With PBE, we obtain for Ruddlesden-Popper Ba2ZrS4 a lattice constant a of 4.999 Å, a lattice constant c of 15.88 Å, a density of 4.134 g/cm³ and a mean distance to the nearest neighbour of 2.697 Å. Measurements on Ba2ZrS4 (I4/mmm) find a = 4.854, c = 15.911 Å (single crystal, 100 K, single-crystal X-ray diffraction).
With PBEsol, we obtain for tetragonal BaMn2P2 in #139 a volume of 18 Å³ per atom.
With PBE, we obtain for rhombohedral TiSn3S7Te in #160 a volume of 25 Å³ per atom.
With PBEsol, we obtain for orthorhombic TaNbO5 in #26 a volume of 17 Å³ per atom.
With mBJ+SOC, we obtain for monoclinic K2Sn2Se5 in #15 (at 4.5 GPa) (remark: doubtful: the k-points may have missed a band edge, or a crossing of bands) a hole mass (harmonic mean over directions) of 0.980 m_e.
Calculations on orthorhombic GeZr2O6 in #21 with vdW-DF-C09 yield a mean electron effective mass of 0.67 electron masses.
Calculations on rhombohedral bismuth manganite in #146 with optB86b-vdW (remark: not the ground state) yield a largest spin moment on one atom of 4.146 μB. In experiments on BiMnO3 (monoclinic perovskite, C2), the ordered moment is 3.2 μB (for Mn, 20 K, neutron powder diffraction).
Calculations on senarmontite (antimony trioxide) (+1% biaxial strain in the (001) plane, other dimensions held) with r2SCAN+D3(BJ) yield a mean distance to the nearest neighbour of 1.987 Å, a shortest distance from Sb to its first shell of neighbours of 1.986 Å and a longest distance from Sb to its first shell of neighbours of 1.988 Å.